Simulation summary

Mg2Zn3Se4Te in R3m, (11-20) surface, 8.2 Å film; WC; ionisation energy 5.7 eV
RuAl8, thin (100)-oriented layer, t_film ≈ 13 Å, surface ∥ parent {110}_cubic, outermost Al → Ti; HSE06 (remark: doubtful); vacuum work function 3.6 eV
BaZrWN4 in P21/m, neutral Zr vacancy, 28-atom cell, from the pure elements; r2SCAN; formation enthalpy 10.8 eV
Ba2BiTaO6 in R-3, Ir substituting for Bi, 1 in 4; HSE06; calculated largest spacing between adjacent energy levels near the Fermi level 2.680 eV; calculated gap between the highest occupied and lowest unoccupied levels 2.680 eV; vs lab value: Ba2BiTaO6 (R-3): band gap = 3.2 eV (film, 40 nm, optical absorption)
Zr2IrPtSi2 in Pmn21, neutral Pt-on-Si antisite (next to 3 Ir, 1 Pt and 5 Zr), 24-atom cell, from the pure elements; HSE06 (remark: doubtful: it includes the strain energy of another functional's geometry); formation enthalpy 1.7 eV
Cd4SSe2Te in Pma2, Al substituting for Cd (next to 1 S, 1 Se and 2 Te), 1 in 16; HSE06; calculated largest spacing between adjacent energy levels near the Fermi level 1.315 eV; calculated gap between the highest occupied and lowest unoccupied levels 0.000 eV
Ta3Fe in Pm-3n, #223; r2SCAN+SOC; DOS near EF (about ±0.4 eV) 0.700 states/eV per atom
Ta4B3Sn in P6_3/mmc, #194, V(Ta)^0 (3-fold site), 48-site supercell; r2SCAN; DOS near EF (about ±0.4 eV) 0.246 states/eV per atom
MnFe3Pt4Ni5 in Cm, #8; PET-OMat-S (machine-learned potential); formation energy per atom -0.2 eV per atom
Sr5Al5Sn in P-6m2, #187, Hg(Al) (3-fold site), 1 out of 20; r2SCAN; DOS near EF (about ±0.4 eV) 0.371 states/eV per atom
Mg2Cu3P in P6_3/mmc, #194; PBEsol; DOS near EF (about ±0.4 eV) 0.232 states/eV per atom
Ba3Lu2O6 in I4/mmm, #139; HSE06; formation energy per atom -3.1 eV per atom